First-principles data

Q: What does r2SCAN give for Ba4Fe2Se4I5 in I4/m?
A: The V/N is 35.1 Å³ per atom.

Task: estimate the r2SCAN result for La3Au8Al3 in C2/m.
Answer: V/N 21.2 Å³ per atom

Q: What does B3LYP give for cubic boron arsenide in F-43m?
A: The V/N is 14.0 Å³ per atom.
Experiment gives BAs (F-43m) a volume of 13.63 Å³/atom (diffraction).

Task: estimate the HSE06+D3 result for HfSnTe₄ in Cmc2₁.
Answer: V/N 29.0 Å³ per atom